With MACE-MPA-0 (machine-learned potential), we obtain for monoclinic Br1 H4 I1 Li1 Na1 O2 [Pm] (remark: doubtful: the cell and its end members may not have kept one structure) an energy of mixing from Li2H4O2BrI and Na2H4O2BrI in the Pmm2 structure of 0.956 meV/atom.

Experimentally, unstrained NiCuSb2 (P-3m1) has a volume of 18.26 Å³/atom (diffraction). Calculations on trigonal nickel copper antimonide (NiCuSb2) [P-3m1] (biaxial ε_∥ = -1%, (11-20) plane) with rev-vdW-DF2 yield a volume of 19.0 Å³/atom.

Calculations on ErOF [P4/nmm] with r2SCAN yield a magnetic moment of 1.00 μB/atom.

Calculations on Mg3N2 [P63/mmc] (+2% biaxial strain in the (0001) plane) with optB88-vdW yield a volume of 13.4 Å³/atom.

Measurements on unstrained Bi4O7 (P-1) find a band gap of 1.82 eV (powder, UV-vis diffuse reflectance). Calculations on triclinic bismuth oxide (Bi4O7) [P-1] (biaxial ε_∥ = -1%, (001) plane) with BEEF-vdW yield a computed smallest direct gap of 1.384 eV.

Calculations on triclinic As3 Ga1 In5 P1 Sb2 [P1] (biaxial ε_∥ = +1.2%, (010) plane) with WC yield a computed band gap of 0.00 eV.

With PET-MAD-S 1.6+D3(BJ) (machine-learned potential), we obtain for BeZn3SeTe3 [Pmm2] a formation energy of -0.59 eV/atom.

Calculations on tetragonal copper zinc bromide (Cu2ZnBr4) [P-42m] with r2SCAN yield a volume of 25.2 Å³/atom.

Calculations on tetragonal cesium cadmium thallium fluoride (CsCdTlF4) [I4mm] (fixed CsMgTlF4 cell) with G0W0+BSE yield a binding energy of the lowest direct exciton of 0.743 eV, an energy of the lowest bright exciton of 5.471 eV and a refractive index at 589 nm with excitons of 1.829.

With MACE-MPA-0 (machine-learned potential), we obtain for monoclinic Sr-Ir-Zn-Cd compound Sr6Ir3ZnCd2 [Cm] a volume of 35.2 Å³/atom.

Calculations on trigonal C1 V2 [P-3m1] with LDA yield a density of states within about 0.4 eV of the Fermi level of 0.654 states/eV per atom.

Calculations on Lu2TeS [R3m] with PBEsol (remark: doubtful: the average over energy may be far from the value at the Fermi level itself, and can even change the other way) yield a density of states within about 0.2 eV of the Fermi level of 0.150 states/eV per atom.

With PBEsol on HSE06 bands with spin–orbit coupling, we obtain for SrTe [P63/mmc] (-1.2% uniaxial strain along [11-20]) an electron mobility at 300 K (mean over directions) of 51.40 cm²/(V s), an electron mobility at 300 K (along the stress) of 48.53 cm²/(V s), an electron mobility at 300 K (across the stress, on average) of 52.84 cm²/(V s), a hole mobility at 300 K (mean over directions) of 62.88 cm²/(V s), a hole mobility at 300 K (along the stress) of 80.02 cm²/(V s) and a hole mobility at 300 K (across the stress, on average) of 54.30 cm²/(V s).

Calculations on monoclinic F1 H4 K5 [C2/m] with HSE06 yield a computed smallest direct gap of 4.891 eV.

With r2SCAN, we obtain for tetragonal ordered In0.2Ga0.4Al0.4P [I-4m2] a hole mass (harmonic mean over directions) of 0.300 m_e, a shear modulus (Hill average) of 49.55 GPa, a Young's modulus (Hill average) of 124.5 GPa, an elastic constant C11 of 161.1 GPa and an elastic constant C12 of 31.65 GPa.

Calculations on monoclinic calcium strontium tungsten oxide (Ca2SrWO6) [C2/m] with HSE06 (remark: doubtful) yield a hole mass (harmonic mean over directions) of 2.699 m_e.

With r2SCAN, we obtain for monoclinic strontium calcium tin oxide (SrCaSn3O8) [Cm] a formation energy of -2.33 eV/atom.

Calculations on rhombohedral rubidium niobium oxide (RbNbO3) [R3m] (fixed KNbO3 cell) with LDA (remark: without LO-TO splitting) yield a highest zone-center phonon of 541 cm-1.

With LDA, we obtain for hexagonal indium tin antimonide (InSnSb) [P63mc] (uniaxial [0001] strain of -1.2%) a volume of 28.1 Å³/atom.

Calculations on monoclinic As1 Cl4 Sb3 Te4 [Cm] with LDA yield a volume of 28.7 Å³/atom.

Calculations on cubic perovskite BaMoO3 [Pm-3m] (-3% uniaxial strain along [111]) with r2SCAN yield a volume of 13.0 Å³/atom.

Calculations on tetragonal cesium calcium chloride (Cs2CaCl4) [I4/mmm] with HLE16 yield a mean electronic relative permittivity of 2.146, a long-wavelength refractive index (mean over directions) of 1.465 and a birefringence (extraordinary less ordinary index) of 0.007.

Calculations on tetragonal lanthanum yttrium hydride (LaYH4) [P4/nmm] (m/n superlattice, m = 2, n = 2) with SevenNet-l3i5 (machine-learned potential) yield a bulk modulus of 75 GPa.

With HSE06, we obtain for trigonal calcium strontium oxide (Ca2SrO3) [P-3m1] a computed smallest direct gap of 5.311 eV.

Calculations on tetragonal lanthanum copper zinc boride (LaCu2Zn2B) [P4/mmm] with PBEsol yield a formation energy of -0.11 eV/atom.

With PBEsol+DMFT, we obtain for hexagonal Fe-Co-Mn compound FeCo4Mn [P6/mmm] (uniaxial [0001] strain of -2.4%) a computed band gap of 0.00 eV.

Calculations on Pb4SnSe2Te3 [R3m] with GFN1-xTB (tight binding) (remark: without LO-TO splitting) yield a highest zone-center phonon of 200 cm-1.

With PBEsol, we obtain for Ag2CdVTe4 [I-42m] a transverse speed of sound in a polycrystal of 1.240 km/s and an elastic Debye temperature of 134.0 K.

Calculations on S [Cmcm] (at 8 GPa) with HSE06+D3 yield a lowest optical phonon at the zone centre (negative if imaginary) of 72.27 cm⁻¹.

With r²SCAN+SOC, we obtain for cubic nickel copper telluride (NiCuTe) [F-43m] (biaxial ε_∥ = -3%, (001) plane) a density of states within about 0.2 eV of the Fermi level of 0.503 states/eV per atom, a mean Fermi velocity of 5.791 10⁵ m/s, an energy relative to the unstrained cell of 7.110 meV/atom and a mean in-plane stress, positive in tension of -2.067 GPa.

As measured, unstrained Ti2Rh (MoSi2 type, I4/mmm) has a = 3.078, c = 9.882 Å. As measured, unstrained Ti2Rh (phase not stated) has a density of 6.76 g/cm³. Calculations on tetragonal Ti-Rh compound Ti2Rh [I4/mmm] (biaxial ε_∥ = -1.2%, (001) plane) with r2SCAN yield a lattice constant a of 3.013 Å, a lattice constant c of 9.926 Å, a density of 7.320 g/cm³, a mean distance to the nearest neighbour of 2.666 Å, a shortest distance from Rh to its first shell of neighbours of 2.666 Å and a longest distance from Rh to its first shell of neighbours of 2.666 Å.

With r2SCAN, we obtain for GaAl2P3 [Immm] (remark: without LO-TO splitting) a highest zone-center phonon of 298 cm-1.